Calculated properties

Task: estimate the r²SCAN result for Mn$_{3}$Ta$_{3}$C (P4/mmm, tetragonal).
Answer: bulk modulus 202 GPa

Task: estimate the r2SCAN+D4 result for C$_{14}$H$_{6}$N$_{6}$Se (P-1, triclinic).
Answer: volume per atom 10.7 A^3/atom

Q: What does r2SCAN+rVV10 give for WGa$_{2}$N$_{4}$ (P2$_{1}$, monoclinic)?
A: The formation energy from the elements is -0.53 eV per atom.

Task: estimate the r²SCAN result for AuBiYEuO$_{6}$ (P-1, triclinic).
Answer: G 27 GPa and E 75 GPa

Q: What does r²SCAN give for Ti$_{2}$PtO$_{6}$ (Cmmm, orthorhombic)?
A: The crystallographic density D$_{x}$ is 6.75 g/cc, the energy above the convex hull of competing phases is 17 meV/atom and the atomization energy per atom is 5.97 eV per atom.

Q: What does r²SCAN give for Ca2CoFe2N3 (C2/m)?
A: The formation energy from the elements is -0.56 eV per atom.

In experiments on CdTe (F-43m), the formation enthalpy is -92 kJ/mol (298 K).
Q: What does HSE06+D3 give for cubic CdTe (F-43m, cubic)?
A: The formation energy from the elements is -0.47 eV per atom.

Experimentally, Ga2O3 (C2/m) has a shear modulus of 79.9 GPa (single crystal, resonant ultrasound spectroscopy). Experimentally, Ga2O3 (R-3c) has a Young's modulus of 283.4 GPa (film, (0001) face, nanoindentation).
Q: What does r²SCAN give for alpha-Ga$_{2}$O$_{3}$ (R-3c, rhombohedral)?
A: The G is 104 GPa and the E is 271 GPa.

Task: estimate the r2SCAN+DMFT at 600 K with a fixed double counting, paramagnetic result for La3Rh2Ge4 (C2/m).
Answer: energy gap from paramagnetic DMFT 0.0 eV, ratio of the DMFT effective mass to the band mass 1.03, linear specific-heat coefficient γ (DMFT, per f.u.) 9.5 mJ/(mol K²), largest equal-time local moment along one axis in DMFT 1.21 Bohr magnetons and largest screened local moment along one axis from paramagnetic DMFT 0.04 Bohr magnetons

Q: What does r²SCAN give for C14 Laves phase Ru$_{2}$Lu?
A: The bulk modulus is 189 GPa.

Q: What does r²SCAN give for Cs$_{2}$TeI$_{4}$Cl$_{2}$ (C2/m, monoclinic)?
A: The bulk modulus is 9 GPa.

Q: What does r²SCAN give for Ru$_{3}$B$_{4}$ (R-3m, rhombohedral)?
A: The crystallographic density D$_{x}$ is 8.60 g/cc, the energy above the convex hull of competing phases is 29 meV/atom, the atomization energy per atom is 6.57 eV per atom and the Fermi-level density of states is 0.22 per eV per atom.

Task: estimate the r2SCAN+U result for Mo$_{2}$NaO$_{4}$ (C2/c, monoclinic).
Answer: magnetic moment 0.00 μB/atom

Q: What does r2SCAN+rVV10 give for InHfPo (P2$_{1}$/m, monoclinic)?
A: The calculated bandgap is 0.00 eV.

Q: What does r²SCAN give for ordered Sr$_{0.5}$Ca$_{1.5}$NiIrO$_{6}$ (Pnn2, orthorhombic)?
A: The formation energy from the elements is -1.93 eV per atom.

Q: What does HSE06 with spin-orbit coupling give for GaGe$_{14}$Bi (F-43m, cubic)?
A: The HSE06 band gap including spin–orbit coupling is 0.00 eV and the E$_{inv}$ (HSE06, negative for inverted bands) is -0.44 eV.

Q: What does r2SCAN+rVV10 give for Bi$_{3}$InZn$_{3}$ (P3, trigonal)?
A: The crystallographic density D$_{x}$ is 8.33 g/cc, the energy above the convex hull of competing phases is 19 meV/atom, the atomization energy per atom is 2.18 eV per atom and the Fermi-level density of states is 0.16 per eV per atom.

Experimentally, CrO2H (bracewellite, Pnma) has a density of 4.286 g/cm³ (X-ray density).
Task: estimate the r2SCAN+U result for beta-CrO$_{2}$H (Pmn2$_{1}$, orthorhombic).
Answer: crystallographic density D$_{x}$ 4.51 g/cc and energy above the convex hull of competing phases -12 meV/atom

Task: estimate the r2SCAN+U result for Fe2MoO6 (R3m).
Answer: stabilization energy of the most stable spin configuration found, collinear or not, relative to the trial's own configuration 12.7 meV per magnetic atom, non-collinear energy gain ΔE at fixed cell and atomic positions 18.0 meV per magnetic atom, angle between the nearest non-collinear spins 120 deg, noncollinear stabilization energy relative to the most stable collinear configuration 12.7 meV per magnetic atom, energy lowering from the most stable planar or collinear to a non-coplanar spin structure 0.0 meV per magnetic atom and E$_{FM}$ − E$_{min}$ (minimum over collinear and non-collinear orders) 209 meV per magnetic atom

Q: What does r2SCAN+rVV10 give for ZnCu$_{2}$GeTe$_{3}$S (Cm, monoclinic)?
A: The formation energy from the elements is -0.27 eV per atom.

Q: What does r²SCAN give for In2WO3 (R-3)?
A: The volume per atom is 16.2 A^3/atom.

Q: What does r2SCAN+rVV10 give for SnFeMnSe$_{3}$ (P4/nmm, tetragonal)?
A: The crystallographic density D$_{x}$ is 5.36 g/cc, the energy above the convex hull of competing phases is 174 meV/atom and the atomization energy per atom is 3.75 eV per atom.

Task: estimate the r²SCAN result for Al$_{3}$HfSi (Cmcm, orthorhombic).
Answer: crystallographic density D$_{x}$ 5.49 g/cc, energy above the convex hull of competing phases 45 meV/atom, atomization energy per atom 4.67 eV per atom and Fermi-level density of states 0.25 per eV per atom

Task: estimate the r2SCAN+rVV10 result for AuTaO4 (P21/c).
Answer: formation energy from the elements -1.81 eV per atom

Task: estimate the r²SCAN result for In$_{2}$RhCo$_{3}$Ti$_{2}$ (Pn-3m, cubic).
Answer: magnetic moment 0.00 μB/atom

Q: What does r²SCAN give for InNiCr$_{2}$ (R-3m, rhombohedral)?
A: The crystallographic density D$_{x}$ is 7.86 g/cc, the energy above the convex hull of competing phases is 65 meV/atom, the atomization energy per atom is 3.55 eV per atom and the Fermi-level density of states is 0.37 per eV per atom.

Task: estimate the r²SCAN result for the (11-22) surface of ZnGaAlAs2S (P3m1).
Answer: specific surface energy 0.88 J m-2

Task: estimate the r²SCAN result for Sn$_{6}$Ge (R-3, rhombohedral).
Answer: formation energy from the elements 0.02 eV per atom

Task: estimate the r2SCAN+rVV10 result for Cd$_{3}$TeO$_{5}$ (P-1, triclinic).
Answer: formation energy from the elements -1.23 eV per atom

Task: estimate the r²SCAN result for NbSc$_{2}$O$_{5}$ (C2/m, monoclinic).
Answer: formation energy from the elements -3.36 eV per atom

Q: What does HSE06 give for SrPb3YbSnTe6 (P3m1)?
A: The calculated bandgap is 1.21 eV.

Task: estimate the r2SCAN+U result for TiRhCuAgO$_{4}$ (P2$_{1}$/c, monoclinic).
Answer: crystallographic density D$_{x}$ 6.68 g/cc, energy above the convex hull of competing phases 83 meV/atom and Fermi-level density of states 0.09 per eV per atom